Calculated properties

K₄CuP₂S₈ (P1̄, No. 2) by DFT-HSE06 -> calculated band gap 1.8 eV
LaLiOSe (P4/nmm, No. 129) by DFT-HSE06 -> calculated band gap 3.7 eV
ZnPd₂Cu (Fm3̄m, No. 225) by HSE03 -> calculated band gap 0.0 eV
PdCuAl₂ (Fm3̄m, No. 225) by GAM -> calculated band gap 0.0 eV
SnGeO2 (Pc) by DD-PBE0 -> calculated band gap 2.7 eV
Zn3V2O8 (P-1), at 15 GPa by DFT-r2SCAN -> calculated band gap 2.4 eV [experimental value: Zn3V2O8 (Cmce) at ambient pressure: band gap 2.96 eV (powder, UV-vis absorption edge with integrating sphere)]
BeHgGeS4 (I-4) by DFT-PBEsol -> calculated band gap 1.6 eV
AuAlS₂ (R3̄m, No. 166), +2% biaxial strain in the (0001) plane by MN15-L -> calculated band gap 2.5 eV
MgCd₂C₃N₆ (C2/m, No. 12) by TASK -> calculated band gap 3.7 eV
CsScS₂ (R3m, No. 160) by HISS -> calculated band gap 3.2 eV
ordered VTe₁.₇₅Se₀.₂₅ (P3m1, No. 156) by HSEsol -> calculated band gap 0.0 eV
CdZn₂S₃ (I4̄m2, No. 119), +2.25% biaxial strain in the (001) plane by SCAN -> calculated band gap 2.1 eV
Cd2HgMg2S5 (R3m) by DFT-HSE06 -> calculated band gap 1.9 eV
Nb2O2IBr3 (P1) by r2SCAN+rVV10 -> calculated band gap 1.0 eV
Zn₃SSe₂ (Immm, No. 71) by BEEF-vdW -> calculated band gap 0.0 eV
KNaTiF₆ (P312, No. 149) by MS1 -> calculated band gap 5.6 eV
SrPd₂Sn₂ (C2/m, No. 12) by DFT (LDA) -> calculated band gap 0.0 eV
PbSn2ZnS4 (Cm) by DFT-r2SCAN -> calculated band gap 1.3 eV
half-Heusler TiCoSb, +0.8% biaxial strain in the (001) plane by DFT-PBEsol -> calculated band gap 1.0 eV
MoVTe₄ (P6̄m2, No. 187), -4.5% uniaxial strain along [1-100], other dimensions held by PBEsol+DMFT -> calculated band gap 0.0 eV
Sn₃Se₄ (Pbam, No. 55), on the lattice of Pb3Se4 by HISS (remark: doubtful: it relaxed to a cell whose proportions differ from the given one's by over 8%) -> calculated band gap 0.5 eV
In₂AlGaSe₄ (Cm, No. 8) by HSE12s -> calculated band gap 1.2 eV
CaBeGe (F4̄3m, No. 216) by DFT-r2SCAN -> calculated band gap 0.9 eV
Sn₂HfGeAs₄ (Cm, No. 8) by DD-RSH-CAM -> calculated band gap 0.7 eV